Calculated properties

When orthorhombic V3B4 (space group Immm) (uniaxial [100] strain of -1%) is calculated with SOGGA11, the volume is 8.9 Å³/atom. As measured, unstrained V3B4 (Immm) has a volume of 8.62 Å³/atom (295 K, diffraction).

We ran LDA on orthorhombic Al5Zn3 (space group Cmmm) and found that its volume is 15.1 Å³/atom.